Computed values

crystal & symmetry & theory & mean atomic volume [Å3/atom] & measured \\
\hline
Cs3GaF6 & P-1 & r²SCAN & 20.7 & Cs3GaF6 (Fm-3m): volume 21.08 Å³/atom (diffraction) \\
Ba2MgZnGe2 & P-4m2 & HSE12+SOC & 27.6 & - \\
Ba2Sr2Mg4SiGe3 & I4mm & HSE & 27.5 & - \\
In3B2NAs4 & R3m & SOGGA & 19.0 & - \\
TaNb & Cmme & HSE & 18.0 & - \\
Mg2Ni3PdAl2 & I4mm & GGA-PBEsol & 13.3 & - \\
K2Ca2PAs & P4mm & LDA & 29.9 & - \\
barytocalcite BaCaC2O6 & - & r²SCAN+rVV10 & 13.1 & volume 13.32 Å³/atom (diffraction) \\